DFT (PBE) predicts that Te substituting for As in Al2PAs in R3m (1 in 7) has a cell length a of 3.985 Å, a c lattice constant of 19.62 Å, a ⟨dNN⟩ (dopant site, 4-fold coordination) of 2.691 Å and a relative change in mean atomic volume of 1.191 %.
DFT (PBE) gives W substituting for Mo (site 2 of 2) in FeMoPSb in Pm (12.5% W) a cell length a of 6.071 Å, a b of 3.313 Å, a c lattice constant of 6.261 Å, a ⟨dNN⟩ (dopant site, 9-fold coordination) of 2.699 Å and a relative change in mean atomic volume of 0.056 %.
DFT (PBE) gives SnGe3Si8 in P3m1 a cell length a of 3.986 Å and a c lattice constant of 19.53 Å.
DFT (PBEsol) predicts that TiTaRu2Al2 in Pmm2 has a cell length a of 3.085 Å, a b of 4.319 Å and a c lattice constant of 13.28 Å.
DFT (PBE) gives GaAl3Sb4 in R3m a cell length a of 4.407 Å and a c lattice constant of 43.10 Å.
DFT (PBEsol) predicts that diamond cubic tin has a cell length a of 6.538 Å, a crystallographic density Dx of 5.643 g/cc, an average nearest-neighbor distance ⟨dNN⟩ of 2.831 Å and a Sn–neighbour distance averaged over the 4 closest atoms of 2.831 Å. When Sn (Fd-3m) is measured, a = 6.489 Å (gray, 298 K) and the density is 5.76 g/cm³ (α, 293 K).
r2SCAN meta-GGA predicts that a silver substitutional on potassium in B1 potassium iodide (1 in every 16 substituted) has a cell length a of 7.060 Å, a ⟨dNN⟩ (dopant site, 6-fold coordination) of 3.388 Å and a relative change in mean atomic volume of -1.459 %.
DFT (PBEsol) gives BFN in P4/mmm (remark: not the ground state) a cell length a of 3.984 Å and a c lattice constant of 8.204 Å.
DFT (PBEsol) predicts that Mo2Pt6W in C2/m has a cell length a of 9.153 Å, a b of 2.747 Å and a c lattice constant of 11.41 Å.
r2SCAN meta-GGA predicts that a nitrogen substitutional on oxygen (next to 2 Ta) in K2O6SbTa in P4/mmm (N doping level: 3.33%) has a cell length a of 3.990 Å, a c lattice constant of 7.934 Å, a ⟨dNN⟩ (dopant site, 2-fold coordination) of 2.030 Å and a relative change in mean atomic volume of 0.537 %.
DFT (PBE) predicts that tetragonal sodium thiophosphate has a cell length a of 7.004 Å, a c lattice constant of 7.150 Å, a crystallographic density Dx of 2.161 g/cc, an average nearest-neighbor distance ⟨dNN⟩ of 2.370 Å and a P–neighbour distance averaged over the 4 closest atoms of 2.068 Å. When it is measured, a = 6.959, c = 7.083 Å (300 K, diffraction). When Na3PS4 (cubic, I-43m) is measured, the density is 2.2 g/cm³ (approximate value).
DFT (PBEsol) gives Pb2S3Sn in P-3m1 a cell length a of 4.132 Å and a c lattice constant of 10.13 Å.